| crystal | space group | case | expt. | functional | remark | result |
|---|---|---|---|---|---|---|
| Zr6VTe2 | P-62m | - | - | MACE-MPA-0 (machine-learned potential) | - | formation energy -0.45 eV per atom |
| B1-molybdenum mononitride | - | - | MoN (P63mc): volume 10.01 Å³/atom (diffraction) | r²SCAN | - | average volume per atom 10.1 Å³ per atom |
| ordered ZrS1.5Se0.5 | - | 2D slab | - | HSE | - | calculated VBM–CBM gap 1.58 eV |
| Fe1 Mg1 O3 | R-3, #148 | - | - | GGA-PBE | doubtful: the average over energy may be far from the value at the Fermi level itself, and can even change the other way | electronic density of states near the Fermi level (within about 0.2 eV) 0.592 states/eV per atom |
| C1 Hf1 N1 Zr1 | P4/mmm, #123 | at 4.5 GPa | - | PET-MAD-S 1.6 (machine-learned potential) | without LO-TO splitting | highest Γ-point phonon frequency 514 cm^-1 |
| Al2 La1 Lu1 O6 | I-42m, #121 | - | - | GGA-PBE | doubtful: it includes the strain energy of another functional's geometry | formation energy -3.18 eV per atom |
| titanium monosulphide (TiS) | P-6m2, #187 | +1% uniaxial strain along [0001] | - | GGA-PBEsol | - | lowest optical-branch frequency at the BZ center (negative for an imaginary mode) 336.6 cm^-1 |
| Al1 Cu2 Pt1 | R-3m, #166 | - | - | PW91 | doubtful: it includes the strain energy of another functional's geometry | formation energy -0.45 eV per atom |
| zirconium chloride (ZrCl4) | P2/c, #13 | at 4 GPa | ZrCl4 (P2/c) at ambient pressure: volume 27.82 Å³/atom (diffraction) | PET-MAD-S 1.6+D3(BJ) (machine-learned potential) | - | average volume per atom 23.2 Å³ per atom |
| ordered Ga0.75Al0.25P | Amm2, #38 | at 6 GPa | - | LDA | - | average volume per atom 19.0 Å³ per atom |
| alpha-germanium(II) selenide | - | - | band gap 1.16 eV (orthorhombic) | B3PW91 | - | calculated VBM–CBM gap 1.59 eV |
| Ru2CoNiSi8 | Cm | +2% uniaxial strain along [010] | - | PET-OMat-S (machine-learned potential) | - | average volume per atom 14.0 Å³ per atom |
| barium metatitanate (BaTiO3) | Amm2, #38 | - | BaTiO3 (P4mm): formation enthalpy -1660 kJ/mol (298 K, Barin's thermochemical tables) | GGA-PBE | - | formation energy -3.10 eV per atom |
| Au2 F6 In1 Sc1 | Fm-3m, #225 | - | - | LDA | doubtful: it includes the strain energy of another functional's geometry | formation energy -2.06 eV per atom |
| nickel monotelluride (NiTe) | P6_3/mmc, #194 | on the lattice of PdTe | - | GGA-PBE | - | electronic density of states near the Fermi level (within about 0.2 eV) 0.742 states/eV per atom; Fermi velocity averaged over the Fermi surface 4.322 10⁵ m/s; highest spin moment of any atom 0.000 μB |
| carborundum (SiC) | Pmma, #51 | at 8 GPa | - | r2SCAN+D4 | - | electronic density of states near the Fermi level (within about 0.2 eV) 0.275 states/eV per atom; Fermi velocity averaged over the Fermi surface 6.450 10⁵ m/s |